Cd3MgSn2O8 (Pm), under biaxial strain of +2% in the (100) plane
functional: GGA-PBEsol
remark: doubtful
hole eff. mass (directional harmonic avg.): 3.500 mₑ
energy relative to the unstrained structure: 6.508 meV/atom

ScIn2GaN4 (Cm), external pressure of 7.5 GPa
functional: GGA-PBEsol
unit-cell edge length a: 12.33 Å
b: 3.376 Å
lattice parameter c: 5.849 Å
ρ_calc: 6.176 g cm⁻³
mean nearest-neighbour distance: 2.007 Å
d_min(Sc–first shell): 2.027 Å

zinc-blende SnC (F-43m)
functional: GGA-PBEsol
isotropic shear modulus μ (Hill approximation): 87.51 GPa
Hill Young's modulus EH: 215.5 GPa
C11: 209.2 GPa
C12: 96.06 GPa
C44: 117.2 GPa

β-tridymite SiO2 (P63/mmc), -3% uniaxial strain along [1-100]
functional: Tersoff (force field)
atomic volume: 18 A^3/atom
expt.: unstrained SiO2 (P63/mmc): volume 15.23 Å³/atom (diffraction)

Pd (Fm-3m)
functional: GGA-PBE
electronic DOS in a window of about ±0.2 eV centered on the Fermi energy: 2.131 states/eV per atom
average electron speed at the Fermi level: 2.925 10⁵ m/s
direction-averaged Drude plasma frequency: 7.422 eV
mean ρ0 × λ over crystal directions: 4.130 10⁻¹⁶ Ω m²
expt.: plasma energy 5.5 eV

Co3Ni2Si10 (Immm), under biaxial strain of -3% in the (001) plane
functional: LAK
electronic DOS in a window of about ±0.4 eV centered on the Fermi energy: 0.190 states/eV per atom

Zn2GaIn3O8 (R-3m), +2.4% biaxial strain in the (0001) plane
functional: GGA-PBEsol
energy relative to the unstrained structure: 10.90 meV/atom
mean in-plane normal stress in the tension-positive convention: 6.261 GPa

Ca3O2Se (I4/mmm)
functional: GGA-PBEsol
atomic volume: 18 A^3/atom